Computed values

tetragonal Co2FeNi2 (space group #107); EAM (force field); lowest zone-center optical phonon frequency (negative if imaginary) 124.6 cm⁻¹
HfV3O8 (space group Pmmm), In substituting for V (site 1 of 3), 1 in 9; DFT (PBEsol); D(E) averaged from about 0.4 eV below to about 0.4 eV above EF 0.482 states/eV per atom; DOS spin polarization near EF 90.63 %; cell spin magnetic moment 7 Bohr magnetons; largest atomic spin magnetic moment 0.916 Bohr magnetons
ScNi2P2 (space group I4/mmm), (100) surface, 5.6 Å film; r2SCAN meta-GGA; surface formation energy 1.67 J/m2
Sr3CaIr2Au2In8 (space group Cm); HSE06 hybrid DFT; calculated band gap Eg 0.00 eV
Gd2O3 (space group Ia-3), Zr substituting for Gd (site 1 of 2), 1 in 16; r2SCAN meta-GGA; calculated width of the largest electronic gap close to EF 3.678 eV; calculated energy gap between occupied and unoccupied states 0.000 eV; vs expt.: undoped Gd2O3 (cubic, Ia-3): band gap = 5.4 eV
CsTiTeSe (space group Cc); DFT-LDA; magnetic moment 0.25 μB per atom
monoclinic CoIS (space group #12), 2D sheet, 2-layer-thick film; r2SCAN+rVV10; cleavage energy Ecl 0.32 J/m2
tetragonal AuNiV2 (space group #123), neutral Va(Au), 32-site supercell; r2SCAN meta-GGA; D(E) averaged from about 0.4 eV below to about 0.4 eV above EF 1.005 states/eV per atom
tetragonal Co2NbSc (space group #123), (110) surface, t_film = 6.4 Å; r2SCAN meta-GGA; D(E) averaged from about 0.2 eV below to about 0.2 eV above EF 0.597 states/eV per atom; DOS spin polarization near EF -8.84 %; largest atomic spin magnetic moment 1.197 Bohr magnetons
trigonal BiHfSbZr (space group #164), Ge(Sb) (next to 6 Zr), site fraction 1/8; DFT (PBEsol); ΔE_sub -0.72 eV
tetragonal PdPtZr6 (space group #139), (100) surface, t_film = 7.0 Å; HSE06 hybrid DFT; calculated band gap Eg 0.00 eV
monoclinic AuC12Mg7 (space group #8), far configuration; DFT (PBEsol); pair interaction energy E_int (negative values indicate attraction) -0.947 eV
orthorhombic CoITe (space group #59), 2D sheet, 3-layer-thick film; rVV10; D(E) averaged from about 0.2 eV below to about 0.2 eV above EF 0.503 states/eV per atom
orthorhombic Mg3PdPt (space group #63); PET-MAD-S 1.6 (machine-learned potential) (remark: without LO-TO splitting); maximum zone-center phonon frequency (no LO-TO splitting) 316 cm⁻¹
tetragonal MgRh3Ti2 (space group #123), Pd(Rh) (next to 4 Mg, 6 Rh and 4 Ti), site fraction 1/12; OFR2; D(E) averaged from about 0.4 eV below to about 0.4 eV above EF 0.835 states/eV per atom
tetragonal CuRh5 (space group #123), (101) surface, t_film = 5.2 Å; HSE06 hybrid DFT (remark: doubtful: it includes the strain energy of another functional's geometry); surface formation energy 2.38 J/m2
trigonal At6C3In5Lu (space group #157); rev-vdW-DF2; atomic volume 26.5 Å3/atom
monoclinic Ca2CoMgRh (space group #15); HSE06 hybrid DFT (remark: doubtful); heat of formation -0.28 eV atom⁻¹
θ-Al2Cu (space group #140), vanadium-on-Cu substitution, V doping level: 6.25%; DFT (PBEsol); D(E) averaged from about 0.4 eV below to about 0.4 eV above EF 0.390 states/eV per atom
Mg2Zn5O7 (space group Imm2), Hg substituting for Zn (site 1 of 3), 1 in 10; r2SCAN+D3(BJ); ΔE_sub 3.03 eV
triclinic Gd4Nb4O15P (space group #1); HISS (remark: doubtful); calculated width of the largest electronic gap close to EF 1.923 eV
trigonal NbS5Se3W3 (space group #156), neutral V(S) (site 2 of 5), 36-site supercell; SCAN; D(E) averaged from about 0.4 eV below to about 0.4 eV above EF 0.221 states/eV per atom
PoBiBr (space group P3m1), sheet, 2 layers; HSE06+D3(BJ) (remark: doubtful); electron affinity 3.67 eV
monoclinic AsAuSn (space group #5), (100) surface, t_film = 16.7 Å; HSE06 hybrid DFT (remark: doubtful: it includes the strain energy of another functional's geometry); surface formation energy 0.53 J/m2
YIr2GaSi (space group P4/nmm), (100) surface, 6.1 Å film; PET-OMat-S (machine-learned potential); surface formation energy 1.57 J/m2
tetragonal Co2CuTi3 (space group #123); DFT (PBEsol); magnetic moment 0.00 μB per atom
CdSnWO6 (space group P42nm); PET-OMAD-S (machine-learned potential) (remark: without LO-TO splitting); maximum zone-center phonon frequency (no LO-TO splitting) 837 cm⁻¹
double perovskite strontium aluminum tantalate (space group #225), Te(Ta), site fraction 1/4; rSCAN; cell spin magnetic moment 1 Bohr magnetons; largest atomic spin magnetic moment 0.241 Bohr magnetons
SrPtIn, (001) film, about 14 Å thick (on the ordered crystal's own axes), with Au for the outermost Pt; r2SCAN meta-GGA; D(E) averaged from about 0.2 eV below to about 0.2 eV above EF 0.540 states/eV per atom
triclinic Al3CaGe (space group #1), neutral Al(Ge), 25-atom supercell, elemental reference states; HSE06 hybrid DFT (remark: doubtful: it includes the strain energy of another functional's geometry); ΔEf 0.19 eV
monoclinic Ba2Cu4Zn5 (space group #12), Pt(Cu) (next to 2 Cu and 4 Zn), Pt doping level: 25%; DFT-LDA; D(E) averaged from about 0.4 eV below to about 0.4 eV above EF 0.425 states/eV per atom
orthorhombic As2Ca2Cd (space group #36); HSE06 hybrid DFT; calculated band gap Eg 1.56 eV; vs expt.: band gap = 1.0 eV (UV/vis absorption)